{"compound": "tetragonal LaIr2SiAs", "space_group": "I4mm, no. 107", "method": "AM05", "cell volume per atom [Å^3/atom]": 17.5}
{"compound": "tetragonal PbHg2ZnS4", "space_group": "I-42m, no. 121", "method": "r²SCAN", "cell volume per atom [Å^3/atom]": 26.0}
{"compound": "double perovskite Ba2ScNbO6", "space_group": "Fm-3m, no. 225", "method": "GGA-PBEsol", "cell volume per atom [Å^3/atom]": 13.8}
{"compound": "trigonal MoTi5C4Si2", "space_group": "P3m1, no. 156", "method": "r²SCAN", "cell volume per atom [Å^3/atom]": 11.9}
{"compound": "fluorite-type cobalt disilicide", "system": "+1% (001) biaxial strain", "method": "GFN1-xTB (tight binding)", "cell volume per atom [Å^3/atom]": 13.8, "observed": "unstrained CoSi2 (Fm-3m): volume 12.87 Å³/atom (diffraction)"}
{"compound": "cubic RhSbSe", "space_group": "P213, no. 198", "method": "GGA-PBEsol", "cell volume per atom [Å^3/atom]": 19.5}
{"compound": "trigonal Ru3As2", "space_group": "P-3m1, no. 164", "method": "r²SCAN", "cell volume per atom [Å^3/atom]": 15.3}
{"compound": "LiNbO3-type ZnTiO3", "space_group": "R3c", "system": "-1.5% biaxial strain in the (0001) plane", "method": "LDA", "cell volume per atom [Å^3/atom]": 9.8}
{"compound": "hexagonal Ta3TiV2N6", "space_group": "P-6, no. 174", "method": "LDA", "cell volume per atom [Å^3/atom]": 10.1}
{"compound": "La4Sc2O9", "space_group": "P-3m1", "method": "r²SCAN", "cell volume per atom [Å^3/atom]": 14.7}
{"compound": "orthorhombic In2Ga3P3S3", "space_group": "Pmm2, no. 25", "method": "r²SCAN", "cell volume per atom [Å^3/atom]": 23.2}
{"compound": "triclinic Al2Sn4O11", "space_group": "P-1, no. 2", "method": "HSE06+D3(BJ)", "cell volume per atom [Å^3/atom]": 12.2}
{"compound": "Na3F2Cl", "space_group": "P-3m1", "method": "MS1", "cell volume per atom [Å^3/atom]": 15.4}
{"compound": "Au2P2Se3O", "space_group": "Cm", "method": "HSE06+D3(BJ)", "cell volume per atom [Å^3/atom]": 20.6}
{"compound": "orthorhombic SnCSi", "space_group": "Imm2, no. 44", "method": "HSE", "cell volume per atom [Å^3/atom]": 17.0}
{"compound": "PtNiSi", "space_group": "P3m1", "method": "AM05", "cell volume per atom [Å^3/atom]": 13.1}
{"compound": "W4Mo3", "space_group": "R3m", "method": "MACE-MPA-0 (machine-learned potential)", "cell volume per atom [Å^3/atom]": 15.9}
{"compound": "rock-salt TiC", "space_group": "Fm-3m", "method": "GGA-PBEsol", "cell volume per atom [Å^3/atom]": 9.9, "observed": "volume 10.13 Å³/atom (diffraction)"}
{"compound": "Mo2PtNi", "space_group": "Pmmm", "method": "r²SCAN", "cell volume per atom [Å^3/atom]": 14.1}
{"compound": "tetragonal La6Sn3O2", "space_group": "I4/mmm, no. 139", "method": "MACE-MPA-0 (machine-learned potential)", "cell volume per atom [Å^3/atom]": 29.3}
{"compound": "rhombohedral BaLaTe2", "space_group": "R-3m, no. 166", "method": "r2SCAN+D3(BJ)", "cell volume per atom [Å^3/atom]": 37.7}
{"compound": "full-Heusler Co2FeSn", "method": "HSE", "cell volume per atom [Å^3/atom]": 13.4}
{"compound": "tetragonal Pb4CGe3", "space_group": "P-4m2, no. 115", "system": "+1.5% (001) biaxial strain", "method": "HSE", "cell volume per atom [Å^3/atom]": 28.5}
{"compound": "orthorhombic KLi2Bi", "space_group": "Pmmn, no. 59", "method": "LDA", "cell volume per atom [Å^3/atom]": 26.6}